{"compound": "Cs2AgRhF6", "space_group": "Fm-3m, cubic", "method": "DFT-HSE06", "a [angstrom]": 8.940, "ρ [g cm⁻³]": 5.490, "mean nearest-neighbour (NN) spacing [angstrom]": 2.277}
{"compound": "SrPd5Ga2", "space_group": "Immm", "system": "+1.2% biaxial strain in the (100) plane", "method": "DFT-r2SCAN", "a [angstrom]": 3.934, "lattice parameter b [angstrom]": 7.162, "c lattice constant [angstrom]": 10.26, "ρ [g cm⁻³]": 8.726, "mean nearest-neighbour (NN) spacing [angstrom]": 2.570, "shortest center-to-vertex distance in the Sr coordination polyhedron [angstrom]": 3.305}
{"compound": "C6H16ClIN2Zn", "space_group": "C2/c", "system": "at 3 GPa", "method": "r²SCAN+D3(BJ)", "a [angstrom]": 21.50, "lattice parameter b [angstrom]": 6.822, "c lattice constant [angstrom]": 14.10, "ρ [g cm⁻³]": 2.361, "mean nearest-neighbour (NN) spacing [angstrom]": 1.245, "shortest center-to-vertex distance in the Zn coordination polyhedron [angstrom]": 2.053}
{"compound": "MgIn7La4Pt2Li2", "space_group": "P1", "system": "-0.5% biaxial strain in the (001) plane", "method": "DFT-r2SCAN", "a [angstrom]": 5.931, "lattice parameter b [angstrom]": 8.790, "c lattice constant [angstrom]": 8.830, "ρ [g cm⁻³]": 7.719, "mean nearest-neighbour (NN) spacing [angstrom]": 2.876, "shortest center-to-vertex distance in the Li coordination polyhedron [angstrom]": 2.763}
{"compound": "CaTi2O4", "space_group": "Cmcm, orthorhombic", "system": "(001)-plane biaxial strain: +1%", "measured": "CaTi2O4 (orthorhombic CaTi2O4 type (Bbmm), Cmcm): a = 9.718, b = 9.96, c = 3.14 Å (Bbmm setting, single crystal X-ray diffraction, on the paper's own axes)", "method": "DFT-r2SCAN", "a [angstrom]": 3.111, "lattice parameter b [angstrom]": 9.824, "c lattice constant [angstrom]": 9.974, "ρ [g cm⁻³]": 4.353, "mean nearest-neighbour (NN) spacing [angstrom]": 2.049, "shortest center-to-vertex distance in the Ti coordination polyhedron [angstrom]": 1.963}
{"compound": "ScGe2", "space_group": "Cmcm, orthorhombic", "system": "(001)-plane biaxial strain: -2.4%", "method": "DFT-r2SCAN", "a [angstrom]": 3.768, "lattice parameter b [angstrom]": 14.72, "c lattice constant [angstrom]": 3.841, "ρ [g cm⁻³]": 5.931, "mean nearest-neighbour (NN) spacing [angstrom]": 2.670, "shortest center-to-vertex distance in the Sc coordination polyhedron [angstrom]": 2.772}
{"compound": "KAgPtF6", "space_group": "P312, trigonal", "method": "DFT-r2SCAN", "a [angstrom]": 6.010, "c lattice constant [angstrom]": 5.024, "ρ [g cm⁻³]": 4.819, "mean nearest-neighbour (NN) spacing [angstrom]": 2.087, "shortest center-to-vertex distance in the K coordination polyhedron [angstrom]": 2.652, "maximum distance from K to its first-shell neighbors [angstrom]": 2.652}
{"compound": "RbGaHf2O6", "space_group": "P4/mmm, tetragonal", "method": "DFT-r2SCAN", "a [angstrom]": 5.970, "c lattice constant [angstrom]": 4.044, "ρ [g cm⁻³]": 7.007, "mean nearest-neighbour (NN) spacing [angstrom]": 2.063, "shortest center-to-vertex distance in the Ga coordination polyhedron [angstrom]": 1.912, "maximum distance from Ga to its first-shell neighbors [angstrom]": 1.912}